orthorhombic RhCu3 (Cmmm, no. 65), +1.5% (001) biaxial strain by GGA-PBEsol (remark: without LO-TO splitting) => highest phonon wavenumber at q = 0 (without LO–TO splitting) 265 cm-1
cubic Cr2CoGa (Fm-3m, no. 225), under 6 GPa by RPBE => DOS near EF (about ±0.2 eV) 1.117 states/eV per atom, average vF 1.856 10⁵ m/s, spin polarization around the Fermi energy 63.71 %, max. atomic spin moment ms 2.279 μ_B
orthorhombic TiVSi4 (F222, no. 22), -1% (100) biaxial strain by GGA-PBE => average volume per atom 13.3 Å3/atom
trigonal Ga3As2Sb (P3m1, no. 156) by GGA-PBEsol => average volume per atom 24.6 Å3/atom
In4O4SeS (P-6m2), +0.5% biaxial strain in the (0001) plane by r2SCAN meta-GGA => elastic strain energy 0.536 meV atom⁻¹, average in-plane normal stress (+ tensile, − compressive) 1.066 GPa
β-GaSe (P63/mmc), +3.38% shear strain between [1-100] and [0001] by PBE+D3(BJ) (remark: doubtful) => orientationally averaged electronic relative permittivity εr,∞ 7.920, polarization-averaged long-wavelength refractive index 2.814; vs lab value: unstrained GaSe (hexagonal, P63/mmc): electronic permittivity = 5.76 (along c); unstrained GaSe (phase not stated): refractive index = 3 (at 514 nm)
orthorhombic Cd3MgS2Se2 (Cmm2, no. 35) by GGA-PBEsol (remark: doubtful) => static dielectric constant κ 9.4
orthorhombic GeSiO4 (Cmmm, no. 65) by SevenNet-l3i5 (machine-learned potential) => average volume per atom 8.8 Å3/atom
Li8VO6 (R-3) by PET-OMat-S (machine-learned potential) => average volume per atom 8.4 Å3/atom
orthorhombic NbMoRuCo (Pmmm, no. 47), +1% (100) biaxial strain by GGA-PBEsol => average volume per atom 14.1 Å3/atom
GeSnO2, sheet by GGA-PBEsol => ionization potential (IP) 5.00 eV
Rb3MnGe2O7 (C2/c) by PBE+U => formation energy per atom -2.06 eV atom⁻¹
VSi4C5 (P3m1) by PET-OMat-S (machine-learned potential) => VRH shear modulus G 126.9 GPa, Young's modulus (Voigt–Reuss–Hill average) 314.9 GPa, elastic stiffness constant C11 425.0 GPa, elastic stiffness constant C12 104.6 GPa, elastic stiffness constant C13 78.08 GPa, elastic stiffness constant C33 454.1 GPa
V2WMoS8 (Pmm2), -0.75% biaxial strain in the (010) plane by r²SCAN+rVV10 => theoretical energy band gap 0.00 eV
cubic cesium hexafluorosilicate (Fm-3m, no. 225) by PBEsol+D3 => average volume per atom 18.0 Å3/atom; vs lab value: volume = 19.52 Å³/atom (diffraction)
monoclinic Zr2Ti2Pt3Si5 (C2, no. 5) by r2SCAN meta-GGA => crystallographic density Dx 8.577 g/cm^3, mean nearest-neighbor separation 2.496 Å, length of lattice vector a 8.981 Å, b 8.023 Å, lattice constant c 5.400 Å, conventional unit cell angle β 92.54 degrees